Simulation summary

Q: What does r2SCAN+rVV10 give for potassium calcium yttrium oxide (KCa$_{2}$YO$_{4}$) (space group Cm)?
A: The energy of formation is -3.12 eV per atom.

Experiment gives Tl2S (R3) a volume of 28.71 Å³/atom (diffraction).
Q: What does HSE06+D3 give for Tl2S (space group P63/mmc)?
A: The volume is 29.3 Å³ per atom.

Q: What does r2SCAN+rVV10 give for InHfBr$_{3}$F$_{2}$ (space group Cm)?
A: The energy of formation is -2.17 eV per atom.

Q: What does r2SCAN give for KB$_{5}$C (space group P4mm)?
A: The net moment is 0.00 μB per atom.

Task: estimate the PBEsol result for KZn2Sb2 (space group I4/mmm, no. 139).
Answer: resistivity at 300 K 39.7 μΩ cm

Q: What does r2SCAN+rVV10 give for KMn2PSe (space group I4mm)?
A: The density-of-states mass of the electrons is 2.45 mₑ, the electron mass in the lightest direction is 1.55 mₑ, the electron mass in the heaviest direction is 1.84 mₑ, the electrons' distance to the next band at their edge is 0.28 eV, the density-of-states mass of the holes is 1.70 mₑ and the hole mass in the lightest direction is 0.32 mₑ.

Q: What does HSE06 give for indium titanium tantalum oxide (InTiTaO$_{6}$) (space group Pc)?
A: The volume is 11.8 Å³ per atom.

Q: What does r2SCAN+rVV10 give for LaCuSi3 (space group I4mm)?
A: The net moment is 0.00 μB per atom.

Q: What does HSE06 give for BiTaOF6 (space group P21/m)?
A: The calculated least direct gap is 6.16 eV and the calculated band gap with spin-orbit coupling is 5.39 eV.

In experiments on MgS (niningerite, Fm-3m), the formation enthalpy is -348 kJ/mol (298.15 K).
Task: estimate the r2SCAN result for MgS (space group P63mc).
Answer: energy of formation -1.65 eV per atom

Experimentally, YGa (Cmcm) has a volume of 23.79 Å³/atom (diffraction).
Task: estimate the r2SCAN+rVV10 result for intermetallic YGa (space group Cmcm).
Answer: volume 23.6 Å³ per atom

Task: estimate the a calculation of effective masses (r2SCAN on HSE06's structure, without spin-orbit coupling) result for Bi2WO6 (space group Fmm2) (remark: or more).
Answer: electron mass in the heaviest direction 50 mₑ